According to r2SCAN+rVV10, Hf2N2S [P63/mmc] (-1.5% biaxial strain in the (0001) plane) has a harmonic mean of the directional hole effective masses of 0.432 m0.
At the DFT-PBEsol level, AlCu2O4Sc [P-3m1] (at the lattice parameters of Cu2GaAlO4) shows a wavenumber of the lowest-lying optical phonon at the Brillouin zone centre (negative if imaginary) of 44.82 1/cm, an average high-frequency dielectric constant of 6.276 and a polarization-averaged long-wavelength refractive index of 2.505.
At the PET-OMat-S (machine-learned potential) level, CaNi2GaSi [I4mm] shows a formation energy of -0.54 eV atom⁻¹.
According to DFT-HSE06, a free-standing 2D crystal of antimony triselenide (isotropic in-plane strain of +1%) has an ionization potential of 5.62 eV.
At the DFT-PBEsol level, L12 FePd3 shows a mean atomic volume of 14.0 Å^3/atom.
At the DFT-HSE06 level, magnesium plumbide [Fm-3m] (P = 4 GPa) shows a calculated band gap Eg of 0.28 eV.
According to DFT-r2SCAN, C2NbTa [P4/mmm] has a ⟨vF⟩ of 8.909 10⁵ m/s.
According to PET-OMat-S (machine-learned potential), InN5Sc3Y [Cmcm] has an aggregate shear-wave velocity VS of 4.654 km s⁻¹ and a Debye temperature (elastic) of 660.3 K.
According to revPBE+D3(BJ), As2GePb [R3m] has a wavenumber of the lowest-lying optical phonon at the Brillouin zone centre (negative if imaginary) of 31.03 1/cm.
At the DFT-PBEsol level, TiSi [Cmmm] (remark: without LO-TO splitting) shows a highest phonon wavenumber at q = 0 (without LO–TO splitting) of 369 1/cm.
In the lab, Co2In9K (P6/mmm) shows a volume of 23.63 Å³/atom (293 K, diffraction). According to DFT-PBEsol, Co2In9K [P6/mmm] has a mean atomic volume of 22.8 Å^3/atom.
According to DFT-PBEsol, TiSiC2 [P63mc] has a formation energy of -0.10 eV atom⁻¹.